TaV₂C₂ [R3̄m] by LDA → D(E) averaged from about 0.2 eV below to about 0.2 eV above EF 0.507 states/eV per atom
Sc₃Rh₂Ag [P4/mmm] by r2SCAN (remark: doubtful) → D(E) averaged from about 0.2 eV below to about 0.2 eV above EF 0.463 states/eV per atom
Pb₂CdI₆ [P3̄1m] by rev-vdW-DF2 → ΔEf -0.98 eV per atom
CaBiAsO₆ [P312], +0.5% isotropic strain within the (112̄0) plane by HSE06 → calculated direct band gap 3.396 eV
Sn₂TeSe₂S₄ [C2] by r2SCAN+D3(BJ) → harmonic average of the effective mass of holes over crystal directions 0.849 mₑ, highest Γ-point phonon frequency of the simulation cell 315.9 1/cm, ΔH_mix relative to Sn₂TeS₆ (P3̄1m) and Sn₂TeSe₆ (P3̄1m) 3.244 meV/atom
TaSi [Cmcm] by MS-B86bl → ΔEf -0.35 eV per atom
In₂CuAu [Amm2] by PBEsol → calculated energy gap 0.00 eV
BaMgCu [P-6m2] by PBEsol (remark: without LO-TO splitting) → highest optical phonon frequency at Γ 215 1/cm
TaV₂Ru₃Co₃Pt₃ [P1̄] by LDA (remark: doubtful: it includes the strain energy of another functional's geometry) → ΔH_mix relative to VRuCoPt (Pmmm) and TaRuCoPt (Pmmm) 12.94 meV/atom
Pb₅Si₂C [Cmm2] by PBEsol → D(E) averaged from about 0.2 eV below to about 0.2 eV above EF 0.466 states/eV per atom
CrAu₈ [I4/mmm] by r2SCAN → lowest Γ-point phonon frequency excluding acoustic modes (imaginary reported as negative) 59.47 1/cm
Ga₆Se₅S [P3m1], at 3 GPa by MACE-MPA-0+D3(BJ) (machine-learned potential) → volume 22.4 Å3/atom
LaTiPd2Zn [I-4m2] by OFR2 → volume 19.3 Å3/atom
Cu2Au2SnPbO4 [C2] by PBEsol → ΔEf -0.61 eV per atom
CoNiCuSn₂ [P3m1], +2% isotropic strain within the (112̄0) plane by r2SCAN → strain perpendicular to the (112̄0) plane -1.717 %
zinc(II) oxide [R3m] by MACE-MPA-0 (machine-learned potential) (remark: without LO-TO splitting) → highest optical phonon frequency at Γ 509 1/cm [measured: ZnO (P63mc): highest zone-centre phonon 552 cm⁻¹ (the silent B1 mode, at 10 K, by inelastic neutron scattering, on a single crystal)]
ZrWCoSi₂ [I4̄m2], +1.5% isotropic strain within the (110) plane by HSE06 → magnetic moment per atom 0.57 μB per atom
AgInSnSe₄ [I4̄] by HSE06 → ΔEf -0.49 eV per atom
LaZrNi₄Ga₂ [P6̄m2] by r2SCAN+rVV10 → ΔEf -0.51 eV per atom
In3AlP3As [Amm2] by r2SCAN+SOC → ΔEf -0.45 eV per atom
ordered CdS₀.₈Te₀.₂ [R3m] by r2SCAN+D3(BJ) → calculated energy gap 0.22 eV [measured: CdS0.8Te0.2 (alloy): optical gap 2.0 eV (film, direct allowed transition, Tauc plot)]
NaCaP [P6̄2m] by PBEsol (remark: doubtful) → average electronic part of the relative permittivity 8.185, long-wavelength refractive index n∞ averaged over polarisation directions 2.861
BaAgAsSe₃ [P2₁/m] by r2SCAN → ΔEf -0.84 eV per atom
Ni₃Sn [I4/mmm] by LDA → volume 12.1 Å3/atom [measured: Ni3Sn (Fm-3m): volume 13.37 Å³/atom (diffraction)]